Calculated properties

crystal	symmetry	functional	remark	result	experiment
L12 LaPd3	Pm-3m, No. 221	r2SCAN	-	mean atomic volume 19 A^3/atom	volume 18.89 Å³/atom (diffraction)
CuAlO2 (cuprous aluminate)	C2, No. 5	PBEsol	doubtful: the gap is so narrow that the bands may be inverted	electron effective mass 0.64 m₀	-